Pt<sub>2</sub>CuIn (P4/mmm), tin-on-indium substitution, 12.5% Sn by GGA-PBE → lattice constant a 4.072 Å, length of lattice vector c 3.832 Å, mean distance between the dopant and its 12 nearest neighbours 2.822 Å, ΔV<sub>atom</sub>/V<sub>atom</sub> 0.106 %
Cs<sub>2</sub>MnTe<sub>2</sub> (C2/c), copper-on-manganese substitution, 1 in 6 by r²SCAN → lattice constant a 10.70 Å, b 15.39 Å, length of lattice vector c 7.172 Å, mean distance between the dopant and its 4 nearest neighbours 2.677 Å, ΔV<sub>atom</sub>/V<sub>atom</sub> -0.842 %
ordered Ga<sub>0.75</sub>Al<sub>0.25</sub>As (Amm2), silicon-on-arsenic substitution (next to 1 Al and 3 Ga), 6.25% Si by GGA-PBE → lattice constant a 4.070 Å, b 8.156 Å, length of lattice vector c 11.50 Å, mean distance between the dopant and its 4 nearest neighbours 2.430 Å, ΔV<sub>atom</sub>/V<sub>atom</sub> -0.104 %
CoCuAl<sub>2</sub> (P4/mmm), ruthenium-on-cobalt substitution, 25% Ru by GGA-PBE → lattice constant a 2.919 Å, length of lattice vector c 5.979 Å, mean distance between the dopant and its 8 nearest neighbours 2.536 Å, ΔV<sub>atom</sub>/V<sub>atom</sub> 1.861 %
MnFeSe<sub>2</sub> (P-4m2) by rev-vdW-DF2 → lattice constant a 3.541 Å, length of lattice vector c 5.774 Å, crystal density 6.162 g/cc, average distance from each atom to its closest neighbor 2.376 Å, average layer-to-layer distance 5.774 Å
SiC (P3m1), B substituting for C (site 5 of 5), 1 in 20 by GGA-PBEsol → lattice constant a 3.086 Å, length of lattice vector c 12.69 Å, mean distance between the dopant and its 4 nearest neighbours 1.949 Å, ΔV<sub>atom</sub>/V<sub>atom</sub> 1.084 %
Ta<sub>2</sub>O<sub>5</sub> (Cmmm), nitrogen-on-oxygen substitution (site 2 of 3), 20% N by GGA-PBE → lattice constant a 3.927 Å, b 13.25 Å, length of lattice vector c 3.904 Å, mean distance between the dopant and its 3 nearest neighbours 2.095 Å, ΔV<sub>atom</sub>/V<sub>atom</sub> 2.550 %
SnGe5Si2 (P3m1) by GGA-PBE → lattice constant a 4.097 Å, length of lattice vector c 13.45 Å
ordered Hf<sub>0.5</sub>Zr<sub>0.5</sub>CuSi<sub>2</sub> (P4mm), gallium-on-silicon substitution (site 1 of 3), 1 in 16 by GGA-PBE → lattice constant a 3.712 Å, length of lattice vector c 9.026 Å, mean distance between the dopant and its 4 nearest neighbours 2.500 Å, ΔV<sub>atom</sub>/V<sub>atom</sub> 0.578 %
IrPtCu<sub>2</sub>Al<sub>8</sub> (C222), tin-on-aluminum substitution (next to 11 Al, 2 Cu and 2 Ir), 1 in 24 by GGA-PBE → lattice constant a 5.020 Å, b 8.694 Å, length of lattice vector c 8.662 Å, mean distance between the dopant and its 15 nearest neighbours 3.051 Å, ΔV<sub>atom</sub>/V<sub>atom</sub> 1.370 %
ordered ScSbSe<sub>0.5</sub>Te<sub>2.5</sub> (Cm) by PBE+D3(BJ) → lattice constant a 13.91 Å, b 3.902 Å, length of lattice vector c 10.27 Å, crystal density 6.260 g/cc, average distance from each atom to its closest neighbor 2.872 Å, angle between the a and c axes of the conventional cell 92.00 degrees
YB<sub>4</sub> (P4/mbm) by GGA-PBE → lattice constant a 7.098 Å, length of lattice vector c 4.017 Å, crystal density 4.337 g/cc, average distance from each atom to its closest neighbor 1.901 Å, closest atom–atom distance 1.631 Å; vs measured: a = 7.11, c = 4.02 Å (diffraction), density = 4.32 g/cm³ (tetragonal, calculated from lattice parameters)
ordered Ge<sub>0.375</sub>Si<sub>0.625</sub> (Cmm2) by GGA-PBE → lattice constant a 7.880 Å, b 7.890 Å, length of lattice vector c 5.576 Å
MgZnO2 (P3m1) by GGA-PBE → lattice constant a 3.298 Å, length of lattice vector c 5.202 Å
Ag3Sb (Pmm2) by GGA-PBE → lattice constant a 3.254 Å, b 4.787 Å, length of lattice vector c 5.171 Å; vs measured: a = 3.008, b = 4.828, c = 5.214 Å (diffraction, on the paper's own axes)
MgTbPb (F-43m) by GGA-PBEsol → lattice constant a 6.940 Å, crystal density 7.758 g/cc, average distance from each atom to its closest neighbor 3.005 Å, average distance between Mg and its 8 nearest neighbours 3.005 Å